Simulation summary

1. copper(II) phosphate (space group No. 14): r2SCAN meta-GGA volume 10.6 Å³/atom; vs experimental value: Cu3(PO4)2 (P-1): volume = 10.82 Å³/atom (diffraction)
2. CoNiMg30O32 (space group No. 123): r2SCAN+U volume 9.3 Å³/atom
3. In3PdRh2Mg3 (space group No. 189): r2SCAN meta-GGA volume 17.7 Å³/atom
4. Bi2InNaCs2 (space group No. 72): r2SCAN+rVV10 volume 40.5 Å³/atom
5. Rh3Co3Ta2 (space group No. 47): r2SCAN meta-GGA volume 13.4 Å³/atom
6. Ni3V2Ge (space group No. 194): r2SCAN meta-GGA volume 12.1 Å³/atom
7. YbAg3P2S8 (space group C2/c): r2SCAN meta-GGA volume 22.2 Å³/atom
8. MnTiVSe4 (space group Cm): r2SCAN meta-GGA volume 20.4 Å³/atom
9. calcium oxalate (space group No. 12): r2SCAN meta-GGA volume 15.6 Å³/atom
10. Li6MnSe4 (space group P63mc): r2SCAN meta-GGA volume 19.1 Å³/atom
11. Tl2PbPuBr8 (space group P2/m): r2SCAN+rVV10 volume 37.2 Å³/atom
12. Ga2Pt2YCa (space group No. 164): r2SCAN meta-GGA volume 20.6 Å³/atom